r²SCAN+rVV10 run on CsYZr3N5 [P63mc] finished: enthalpy of formation = -1.72 eV atom⁻¹
r²SCAN run on P in the Si(001) surface at a strain of +2.2% and Sb chemical potential Δμ = −0.44 eV finished: E_surf = 0.731 J/m2, Δμ at which the surface clears = -1.12 eV, distance from a phase boundary = 0.65 eV
HSE run on cubic perovskite CsMgCl3 finished: calculated smallest direct gap = 5.84 eV; vs measured: CsMgCl3 (P63/mmc): band gap 8.5 eV
r²SCAN+U, harmonic run on BiMn2O6 [P-31m] finished: softest zone-centre optic mode frequency (r²SCAN+U, negative when imaginary) = 136 cm-1, ω_max(Γ) (r2SCAN+U, no LO-TO splitting) = 638 cm-1, lowest phonon frequency at cell-doubling wave vectors (r2SCAN+U, negative if imaginary) = 70 cm-1, largest imaginary phonon frequency (r2SCAN+U, reported as negative, 0 if none) = 0 cm-1, highest r2SCAN+U phonon frequency = 658 cm-1, mean phonon wavenumber at the r²SCAN+U level = 379 cm-1
r²SCAN+rVV10 run on Ca3Sn4Se7 [I4/mmm] finished: mass density = 5.14 g/cm3, cohesive energy = 4.06 eV atom⁻¹
r²SCAN run on Th3Si2 [P4/mbm] finished: mass density = 9.71 g/cm3, formation energy with respect to competing phases = -53 meV atom⁻¹, cohesive energy = 6.11 eV atom⁻¹, Fermi-level density of states = 0.81 per eV per atom; vs measured: density 9.75 g/cm³ (theoretical density)
r²SCAN+rVV10 run on TlSc2InS4 [R-3m], (0001) surface finished: ionization energy = 5.07 eV
r²SCAN+rVV10 run on La5SbAs4 [P4/nmm] finished: net spin moment = 0.00 μB/atom